First-principles data

When Bi2ClO4Y in P4/mmm is calculated with DFT-PBEsol, the average volume per atom is 16.3 A^3/atom. In experiments on Bi2ClO4Y (P4/mmm), the volume is 16.46 Å³/atom (diffraction).